Computed values

When GaAlBN3 (P3m1) (pressurized to 1.5 GPa) is calculated with GGA-PBEsol, the calculated minimum direct energy gap is 3.275 eV.

We ran DFT-LDA on MgO (Fm-3m) (+3% strain along the [111] axis, no transverse cell relaxation) and found that its calculated minimum direct energy gap is 4.329 eV. Experiment gives unstrained MgO (Fm-3m) a band gap of 7.7 eV (direct, optical).

We ran optB88-vdW on Ga2AlN3 (Immm) and found that its calculated minimum direct energy gap is 0.984 eV. Measurements on Ga2AlN3 (alloy, P63mc) find a band gap of 4.09 eV (film, photoluminescence peak).

We ran r2SCAN meta-GGA on HfSnO4 (R-3m) and found that its calculated minimum direct energy gap is 3.368 eV.